We ran GW (G0W0@r²SCAN) on orthorhombic B₁₃C₂Li in #74 and found that its calculated VBM–CBM gap is 3.67 eV.
We ran hybrid DFT (HSE06) on tetragonal Be₃PdS₄ in #131 and found that its calculated VBM–CBM gap is 2.79 eV.
When AgBiSnS3 in Cmc21 is calculated with DFT (r2SCAN), the calculated VBM–CBM gap is 1.06 eV.
We ran hybrid DFT (HSE06) on monoclinic P₂Si₃ in #12 and found that its calculated VBM–CBM gap is 1.89 eV.
We ran DD-r²SCANH with spin-orbit coupling on monoclinic Br₅NaPb₂ in #15 and found that its calculated VBM–CBM gap is 3.87 eV.
We ran hybrid DFT (HSE06) on orthorhombic AsPZn in #24 and found that its calculated VBM–CBM gap is 1.24 eV.
When Li2SbTe5 in P4/mmm is calculated with DFT-PBEsol, the calculated VBM–CBM gap is 0.00 eV.
When LuInGa2O6 in Cm is calculated with DD-r²SCANH with spin-orbit coupling, the calculated VBM–CBM gap is 5.22 eV.
When rhombohedral Na₂Pb₂SrTe₄ in #166 is calculated with hybrid DFT (HSE06), the calculated VBM–CBM gap is 2.10 eV.
We ran hybrid DFT (HSE06) on tetragonal Al₂MnTe₄ in #82 and found that its calculated VBM–CBM gap is 2.54 eV.
When hexagonal HLi in #194 is calculated with hybrid DFT (HSE06), the calculated VBM–CBM gap is 2.72 eV.
When triclinic C₄CaN₄S₄Zn in #2 is calculated with DD-r²SCANH with spin-orbit coupling, the calculated VBM–CBM gap is 6.06 eV.
When SrZn2As2 in P-3m1 is calculated with hybrid DFT (HSE06), the calculated VBM–CBM gap is 1.15 eV.
When monoclinic As₂CaO₇Sr in #5 (start: r²SCAN) is calculated with GW (G0W0@r²SCAN), the calculated VBM–CBM gap is 6.87 eV.
We ran r²SCAN+rVV10 on orthorhombic GeLiNO in #29 and found that its calculated VBM–CBM gap is 4.08 eV.
We ran DD-RSH-CAM with spin-orbit coupling on rhombohedral I₂Mg₂Po in #166 and found that its calculated VBM–CBM gap is 1.31 eV.
We ran hybrid DFT (HSE06) on monoclinic KNa₂O₄P in #11 and found that its calculated VBM–CBM gap is 6.23 eV.
When LiCuZrI6 in P3 is calculated with hybrid DFT (HSE06), the calculated VBM–CBM gap is 2.23 eV.
We ran hybrid DFT (HSE06) on monoclinic BN₂Na₃ in #12 and found that its calculated VBM–CBM gap is 2.81 eV.
We ran r²SCAN+rVV10 on triclinic BaGa₂S₆Si in #1 and found that its calculated VBM–CBM gap is 3.11 eV. In the lab, BaGa2S6Si (alloy, R3) shows a band gap of 3.75 eV.
When monoclinic Br₂IRb in #11 is calculated with hybrid DFT (HSE06), the calculated VBM–CBM gap is 2.75 eV.
We ran HSE06+D3 on orthorhombic F₅H₄Na₉ in #71 and found that its calculated VBM–CBM gap is 5.70 eV.
When D019 Co₃Mo is calculated with DFT (r2SCAN), the calculated VBM–CBM gap is 0.00 eV.
We ran r²SCAN+rVV10 on trigonal Br₆Cs₂Po in #164 and found that its calculated VBM–CBM gap is 2.75 eV.